Calculated properties

We ran GGA-PBE on alpha-quartz GeO2 (space group P3_221) (-2% biaxial strain in the (10-10) plane) and found that its c-axis lattice parameter is 5.651 Å, its D_calc is 4.129 g/cm3, its nearest-neighbor distance averaged over all atoms is 1.763 Å, its distance from germanium to the closest atom in its first coordination shell is 1.762 Å, its maximum first-shell Ge–neighbour separation r_max is 1.770 Å and its lattice strain perpendicular to the (10-10) planes is 1.654 %. As measured, unstrained GeO2 (hexagonal, P3121) has a density of 4.25 g/cm³ (298 K). As measured, unstrained GeO2 (trigonal, C8 type, P3121) has a = 4.972, c = 5.684 Å. We ran PET-OMat-S (machine-learned potential) on PtRu2GaAl2 (space group Cmmm) (at 2.5 GPa) and found that its cell volume per atom is 14 Å^3/atom. We ran LDA on SnNiS3 (space group R3m) and found that its cell volume per atom is 17 Å^3/atom. We ran r²SCAN on Zr3O (space group R-3c) and found that its cell volume per atom is 18 Å^3/atom. Experiment gives it a volume of 17.83 Å³/atom (diffraction).